First-principles data

When a (112̄0)-oriented trigonal NbRh₃Al₂ surface in P3̄m1 is calculated with the study of adsorption in HSE06 (starting from r²SCAN's structures), the Ead of S using HSE06 is -2.266 eV. When CaMgO2 in Pnma is calculated with DFT-r2SCAN, the formation energy is -2.99 eV per atom. When the (001) surface of BiScSe3 in Pnma (slab: large) is calculated with the study of adsorption in HSE06 (starting from r²SCAN+rVV10's structures), the CO adsorption energy (HSE06) is -0.02 eV. We ran r²SCAN+rVV10 on Ag12Zn11AuIn12Se36 in Cm and found that its incompressibility is 57 GPa. We ran DFT-r2SCAN on the (21-33) surface of Nb2W3Mo4 in P-3m1 and found that its WF is 4.00 eV. We ran DFT-r2SCAN on a (010)-oriented monoclinic TmCuW₂O₈ surface in P2/c (remark: 4f levels left out) and found that its IP is 5.09 eV. When monoclinic HfMo₂O₈ in C2/m is calculated with optB86b-vdW, the net magnetization is 0.00 Bohr magnetons per atom. When triclinic Cd₃Ta(H₂PO₃)₈·4H₂O in P1 is calculated with r²SCAN+rVV10, the D_calc is 3.20 g/cm^3, the formation energy with respect to competing phases is 87 meV per atom and the cohesive energy is 4.19 eV per atom. We ran DFT-r2SCAN on tetragonal TiPd₂Be in P4/mmm (remark: the magnetic order is undecided) and found that its maximum local magnetic moment is 0.65 Bohr magnetons, its Js is 0.00 T, its absolute DOS spin polarization at EF is 0.00 % and its magnetic energy difference ΔE = E_other − EFM (lowest-energy other order) is -2 meV per magnetic atom. We ran the study of doping limits (r²SCAN+rVV10, against HSE06's band edges) on rhombohedral ordered Ga₀.₅Al₀.₅Sb in R3m and found that its CBM energy minus n-type Fermi-level pinning energy is -0.27 eV, its p-type dopability limit above the valence band edge is -0.70 eV and its larger of the n-type and p-type doping limits is -0.27 eV. Experiment gives ZnFe2O4 (Fd-3m) a shear modulus of 62.5 GPa (single crystal, Hill average of ultrasonic elastic constants of Watanabe et al.). We ran DFT-r2SCAN on spinel ZnFe₂O₄ in Fd3̄m and found that its elastic shear modulus is 71 GPa and its modulus of elasticity is 188 GPa. When rhombohedral TlY(BO₃)₂ in R3̄ is calculated with DFT-HSE06, the atomic volume is 11.7 A^3/atom. We ran r²SCAN+rVV10 on orthorhombic Sn₂Te₃ in Pnma and found that its formation energy is -0.19 eV per atom. We ran DFT-r2SCAN on hexagonal Co₂P in P6̄ and found that its incompressibility is 223 GPa. We ran DFT-r2SCAN on a dilute Sc solute in cubic Ti₈CN₇ in Fm3̄m and found that its E_sol(Sc_Ti) is -2.64 eV, its solution energy of Sc on the Ti site at saturation is 0.09 eV and its ΔV per Sc-for-Ti substitution is 3.1 Å³. We ran DFT-r2SCAN on a (101̄2)-oriented hexagonal Hf₂Mn₃Ir surface in P6₃/mmc and found that its WF is 3.77 eV.